Calculated properties

At the DFT (PBEsol) level, orthorhombic SnGaBO4 [Pnma, orthorhombic] shows a calculated direct band gap of 3.017 eV.

At the DFT (PBEsol) level, tetragonal SrAgGa3 [I4mm, tetragonal] shows an electronic DOS in a window of about ±0.2 eV centered on the Fermi energy of 0.340 states/eV per atom, a G_H of 27.39 GPa, an E_VRH of 71.30 GPa, an elastic stiffness coefficient c11 of 94.10 GPa, an elastic stiffness coefficient c12 of 27.48 GPa and an elastic stiffness coefficient c13 of 51.14 GPa.

According to r2SCAN meta-GGA, tetragonal MnAu5Al [P4/mmm, tetragonal] has a mean atomic volume of 17.7 Å³/atom.

According to SG4, monoclinic Rb2AuCuSe2 [C2/m, monoclinic] (remark: without LO-TO splitting) has a maximum zone-center phonon frequency (no LO-TO splitting) of 314 cm^-1.

According to MS2, trigonal MnNiS2O8 [P-3m1, trigonal] (remark: doubtful: it includes the strain energy of another functional's geometry) has a ΔE_f of -1.41 eV atom⁻¹.

At the HSE06 hybrid DFT level, tetragonal Mn3AuN [P-4m2, tetragonal] (remark: doubtful: it includes the strain energy of another functional's geometry) shows a ΔE_f of -0.24 eV atom⁻¹.

According to CHGNet 0.3.0 (machine-learned potential), rhombohedral NaNCO [R3m, rhombohedral] (remark: without LO-TO splitting) has a maximum zone-center phonon frequency (no LO-TO splitting) of 2184 cm^-1.

According to DFT (PBEsol), cubic CmPt2 [Fd-3m, cubic] (6 GPa) (remark: without LO-TO splitting) has a maximum zone-center phonon frequency (no LO-TO splitting) of 248 cm^-1.

At the HSE06+D3 level, hexagonal LuScH2Br4 [P-6, hexagonal] shows a mean atomic volume of 20.8 Å³/atom.

According to DFT-LDA, Ba3Mg3In2Ga [P-62m] (+3% biaxial strain in the (11-20) plane, other dimensions held) has an electronic DOS in a window of about ±0.2 eV centered on the Fermi energy of 0.955 states/eV per atom.

According to DFT (PBEsol), orthorhombic MgZn3STe3 [Amm2, orthorhombic] ([100] axis strained uniaxially by -2%) has a calculated direct band gap of 0.322 eV.

According to optPBE-vdW, Mg2InSbO6 [R3] has a wavenumber of the lowest-lying optical phonon at the Brillouin zone centre (negative if imaginary) of 158.1 cm^-1.

According to DFT-LDA, orthorhombic BaAg2GeS4 [I222, orthorhombic] has a ΔE_f of -0.86 eV atom⁻¹.

According to r2SCAN+rVV10, MoSi2-type Cr2Al ([100] axis strained uniaxially by +1%) has a mean atomic volume of 12.3 Å³/atom.

At the revTPSS level, tetragonal Fe2TlSe2 [I4/mmm, tetragonal] shows a ΔE_f of -0.22 eV atom⁻¹.

Measurements on CuGaS2 (I-42d) find a band gap of 2.47 eV (295 K, E0(A) transition). According to HSE06 hybrid DFT, chalcopyrite copper gallium sulfide [I-42d, tetragonal] has a calculated band gap of 2.20 eV.